{"formula": "HfNb3N4", "sg": "I4/mmm, #139", "xc": "BEEF-vdW", "cell volume per atom [Å³/atom]": 11}
{"formula": "Cd3Hg3Se2Te4", "sg": "Cm", "case": "+2.4% uniaxial strain along [010]", "xc": "r2SCAN meta-GGA", "cell volume per atom [Å³/atom]": 33}
{"formula": "InAl3N3As", "sg": "Pm, #6", "case": "at 16 GPa", "xc": "rMS-RPBEl", "cell volume per atom [Å³/atom]": 13}
{"formula": "SbAl3As4", "sg": "P3m1, #156", "xc": "PET-OMAD-S (machine-learned potential)", "cell volume per atom [Å³/atom]": 25}
{"formula": "Mg2Si2As3P", "sg": "C2, #5", "xc": "r2SCAN meta-GGA", "cell volume per atom [Å³/atom]": 23}
{"formula": "HfV4", "sg": "C2/m, #12", "xc": "rev-vdW-DF2", "cell volume per atom [Å³/atom]": 15}
{"formula": "MoCo3Si4", "sg": "R3, #146", "xc": "GFN1-xTB (tight binding)", "cell volume per atom [Å³/atom]": 13}
{"formula": "Na2SiTeO6", "sg": "R3, #146", "xc": "SevenNet-0 (machine-learned potential)", "cell volume per atom [Å³/atom]": 12}
{"formula": "In5AlAs6", "sg": "R3, #146", "xc": "PBE0", "cell volume per atom [Å³/atom]": 27}
{"formula": "Ca2Rh3Mg", "sg": "R-3m, #166", "xc": "r2SCAN+D3(BJ)", "cell volume per atom [Å³/atom]": 18}
{"formula": "Zr4GaSiC2", "sg": "P-6m2, #187", "xc": "PET-OMAD-S (machine-learned potential)", "cell volume per atom [Å³/atom]": 16}
{"formula": "GeTiO4", "sg": "Cc", "case": "+1% biaxial strain in the (100) plane", "xc": "r2SCAN+D3(BJ)-ATM+SOC", "cell volume per atom [Å³/atom]": 19}
{"formula": "ZrTiGe", "sg": "I4/mmm, #139", "xc": "r2SCAN meta-GGA", "cell volume per atom [Å³/atom]": 18}
{"formula": "BaCo2As2", "sg": "Fmmm", "xc": "r2SCAN meta-GGA", "cell volume per atom [Å³/atom]": 19}
{"formula": "La2Ni2Zn", "sg": "C2/m, #12", "xc": "r2SCAN meta-GGA", "cell volume per atom [Å³/atom]": 20}
{"formula": "AgInS2 (silver indium sulfide)", "sg": "P-4m2, #115", "xc": "r2SCAN meta-GGA", "cell volume per atom [Å³/atom]": 25, "experiment": "AgInS2 (R-3m): volume = 19.76 Å³/atom (diffraction)"}
{"formula": "SnGe3C2", "sg": "Cm, #8", "case": "at 4 GPa", "xc": "SevenNet-0 (machine-learned potential)", "remark": "doubtful: it relaxed to a cell whose proportions differ from the given one's by over 8%", "cell volume per atom [Å³/atom]": 16}
{"formula": "Pb2SeTe", "sg": "R3m, #160", "xc": "r2SCAN meta-GGA", "cell volume per atom [Å³/atom]": 42}
{"formula": "InAlSb2", "sg": "P-4m2, #115", "case": "-1.6% biaxial strain in the (001) plane", "xc": "MS0", "cell volume per atom [Å³/atom]": 32}
{"formula": "rhombohedral double perovskite Ba2BiTaO6", "case": "at 5 GPa", "xc": "r2SCAN meta-GGA", "cell volume per atom [Å³/atom]": 15}
{"formula": "ScInN2", "sg": "R3m, #160", "case": "+1.5% uniaxial strain along [0001]", "xc": "GGA-PBEsol", "cell volume per atom [Å³/atom]": 15}
{"formula": "In3GaP2Sb2", "sg": "Cm, #8", "case": "at 1 GPa", "xc": "MACE-MPA-0 (machine-learned potential)", "cell volume per atom [Å³/atom]": 29}
{"formula": "PbNb2GaSb2", "sg": "P-4m2, #115", "xc": "mBEEF", "cell volume per atom [Å³/atom]": 20}
{"formula": "MgSe2", "sg": "R-3m", "case": "+2.4% biaxial strain in the (0001) plane", "xc": "r2SCAN meta-GGA", "cell volume per atom [Å³/atom]": 26}
{"formula": "Cs2NaInBr6", "sg": "Fm-3m, #225", "xc": "TM", "cell volume per atom [Å³/atom]": 34}
{"formula": "CuPbF6", "sg": "R-3, #148", "xc": "PET-OMat-S (machine-learned potential)", "cell volume per atom [Å³/atom]": 15}
{"formula": "Cd2OS", "sg": "Pnma", "xc": "r2SCAN meta-GGA", "cell volume per atom [Å³/atom]": 19}
{"formula": "TaNb6Ag", "sg": "Pm-3, #200", "xc": "BEEF-vdW", "cell volume per atom [Å³/atom]": 18}
{"formula": "W2S3O3", "sg": "C2/m, #12", "xc": "HSEsol", "cell volume per atom [Å³/atom]": 21}
{"formula": "SnSi9", "sg": "Imm2", "xc": "GFN1-xTB (tight binding)", "cell volume per atom [Å³/atom]": 23}
{"formula": "rock-salt barium selenide", "sg": "Fm-3m, #225", "xc": "GAM", "cell volume per atom [Å³/atom]": 39, "experiment": "volume = 35.94 Å³/atom (diffraction)"}
{"formula": "Bi2PbSnO6", "sg": "R-3", "xc": "r2SCAN meta-GGA", "cell volume per atom [Å³/atom]": 16}